Computed values

Crystal & Symmetry & Case & Method & Remark & Result & experimental value \\
\hline
RbTlO2 & R-3m & carriers: electrons & a thermal average over PBEsol's bands (fitted to HSE06's) & - & electrons' conductivity mass on HSE06's bands 0.313 mₑ & - \\
Y2BiO2 & Cmce & (311) surface & r2SCAN+rVV10 & - & surface energy 1.1 J/m2 & - \\
beta-Cu2O7V2 & C2/c & - & Meep, on r2SCAN+U with the gap of HSE06 & - & wire-grid extinction ratio at 193 nm 41.5 dB; wire-grid transmittance at 193 nm 27 % & - \\
Re2WZr6(010) & Cmcm & - & r2SCAN meta-GGA & - & surface energy 1.9 J/m2 & - \\
monoclinic double perovskite HfLa2MgO6 & - & temperature: 300 & r2SCAN meta-GGA & - & lattice thermal conductivity in its best direction at 300 K by the Boltzmann equation in r2SCAN 4.33 W/(m K); mean lattice thermal conductivity with one isotope of each element at 300 K by the Boltzmann equation in r2SCAN 4.02 W/(m K); share of the heat-carrying phonons' scattering that is by four-phonon collisions at 300 K by the Boltzmann equation in r2SCAN 5.3 %; free path beyond which half of the heat is carried at 300 K by the Boltzmann equation in r2SCAN 58.9 nm; lattice thermal conductivity along a at 300 K by the Boltzmann equation in r2SCAN 4.30 W/(m K); lattice thermal conductivity along b at 300 K by the Boltzmann equation in r2SCAN 3.59 W/(m K) & - \\
Ba2Ga2GeP2N8 & Pmn21 & - & r2SCAN+rVV10 & - & bulk modulus 147 GPa & - \\
Al4N5Sc & Cmc21 & spin-restricted & r2SCAN meta-GGA & - & calculated least direct gap 3.57 eV & Al0.8Sc0.2N (alloy, P63mc): band gap = 5.0 eV (film, absorption edge from spectroscopic ellipsometry) \\
6H-CSi & P63mc & - & r2SCAN meta-GGA & - & electron-phonon coupling λ with 0.1 electrons per atom in r2SCAN 0.31; logarithmic mean energy of the phonons that couple with 0.1 electrons per atom in r2SCAN 53.3 meV; superconducting temperature by anisotropic theory with 0.1 electrons per atom in r2SCAN 0.3 K; superconducting temperature with 0.1 electrons per atom in r2SCAN 0.3 K & CSi (phase not stated): superconducting temperature = 1.4 K (heavily boron-doped) \\
Se2Sn3Te & P21/c & - & r2SCAN+rVV10 & - & volume 29 Å³/atom & - \\
ZnZr2 & I4/mmm & spin-orbit: if heavy & linear response in r2SCAN & - & electron-phonon coupling λ 0.71 & - \\
InNSZn & R3m & - & HSE06 hybrid DFT & - & calculated least direct gap 1.03 eV & - \\
HfOS & P4/nmm & wavelength: 355, thickness: 2000, diameter: 80, bias: 5, gap: HSE06, bands: semilocal & HSE06, with r2SCAN's spin-orbit correction & - & calculated band gap in the photodiode 1.86 eV & - \\
double perovskite Sr2AlTaO6 & Fm-3m & temperature: 300 & r2SCAN meta-GGA & - & lattice thermal conductivity along c at 300 K by the Boltzmann equation in r2SCAN 9.20 W/(m K) & - \\
InRe3Y2 & P63/mmc & - & r2SCAN meta-GGA & - & energy of formation -0.2 eV/atom & - \\
delafossite CuScO2 & R-3m & temperature: 300, mass of: Sc, mass: 114.8 & Boltzmann equation in r2SCAN, with Sc's mass set to 114.8 & - & share of the lattice thermal conductivity that is tunnelling between modes at 300 K by the Boltzmann equation in r2SCAN, with one element's mass changed 0.52 %; share of the heat-carrying phonons' scattering that is by four-phonon collisions at 300 K by the Boltzmann equation in r2SCAN, with one element's mass changed 21.2 %; free path beyond which half of the heat is carried at 300 K by the Boltzmann equation in r2SCAN, with one element's mass changed 186.6 nm; lattice thermal conductivity along a at 300 K by the Boltzmann equation in r2SCAN, with one element's mass changed 17.97 W/(m K); lattice thermal conductivity along b at 300 K by the Boltzmann equation in r2SCAN, with one element's mass changed 17.97 W/(m K); lattice thermal conductivity along c at 300 K by the Boltzmann equation in r2SCAN, with one element's mass changed 26.29 W/(m K) & - \\
BaHg & Pm-3m & - & r2SCAN+rVV10 & - & bulk modulus 30 GPa & - \\
γ-NaAsSe2 & Pc & - & a fit to the RPA's screening (on r2SCAN's bands) & - & inverse range of the screening 1.14 Å⁻¹ & - \\
Rb2WO2F4 & Ama2 & - & r2SCAN meta-GGA & - & density 5.08 g/cm³; energy above competing phases -67 meV/atom; cohesive energy 4.96 eV/atom & - \\
LiPo4Te3 & P4/nmm & - & r2SCAN+rVV10 & - & density 7.52 g/cm³; energy above competing phases 73 meV/atom; cohesive energy 2.51 eV/atom; states at Fermi level 0.36 per eV per atom & - \\
LaZn2NbN4 & P3121 & - & r2SCAN meta-GGA & - & volume 14 Å³/atom & - \\
AgCaLaSe3 & Pnma & - & r2SCAN meta-GGA & - & volume 26 Å³/atom & - \\
Be4C5Hf3 & R-3m & - & r2SCAN meta-GGA & - & resistivity at 300 K of a square wire 8 nm wide in r2SCAN 51.6 μΩ cm & - \\
Cu2GaTe4Zn & I-42m & spin-orbit: if heavy & the bands' velocities (r2SCAN, with PBEsol's spin-orbit correction) & - & plasma energy in r2SCAN 2.77 eV & - \\
O5Si2Tl2 & Fm-3m & - & G₀W₀@r2SCAN & - & complexity factor of the holes by G0W0 3.0; hole mass by G0W0, in the lightest direction 2.88 mₑ; hole mass by G0W0, in the heaviest direction 2.88 mₑ; assured complexity factor of the holes by G0W0 3.0; assured density-of-states mass of the holes by G0W0 6.00 mₑ & - \\
DyHfIN2 & P3m1 & - & HSE06 hybrid DFT & 4f levels left out & calculated band gap 2.0 eV & - \\
Be3MgTe8Zn4 & P-4 & - & r2SCAN meta-GGA & - & energy of formation -0.6 eV/atom & - \\
MoNb3O8 & Cm & - & r2SCAN+U & - & shear modulus 47 GPa; Young's modulus 130 GPa & - \\
NbNdO6Ti & Pna21 & - & r2SCANh, of the electrons alone, at long wavelengths & - & birefringence 0.156; refractive index 2.252 & - \\
Ta3Tc & P4/nmm & (110) surface & r2SCAN meta-GGA & - & surface energy 3.0 J/m2 & - \\
Mg3S2Se & Cc & - & HSE06 hybrid DFT & - & calculated least direct gap 4.07 eV; calculated band gap with spin-orbit coupling 4.01 eV; density 2.51 g/cm³; energy above competing phases 21 meV/atom & - \\
Mg2SnSe4 & Pnma & temperature: 300 & Boltzmann equation in r2SCAN+rVV10 & - & mean lattice thermal conductivity at 300 K by the Boltzmann equation in r2SCAN 2.23 W/(m K); lattice thermal conductivity in its worst direction at 300 K by the Boltzmann equation in r2SCAN 1.57 W/(m K); ratio of the best direction's lattice thermal conductivity to the worst's at 300 K by the Boltzmann equation in r2SCAN 1.81; mean width of the phonons, as a share of their frequency, in r2SCAN with dispersion forces at 300 K 2.9 %; share of the lattice thermal conductivity that is tunnelling between modes in r2SCAN with dispersion forces at 300 K 9.00 % & - \\
Be2VN3 & Cmc21 & - & r2SCAN meta-GGA & - & density 3.54 g/cm³; energy above competing phases 41 meV/atom; cohesive energy 5.51 eV/atom & - \\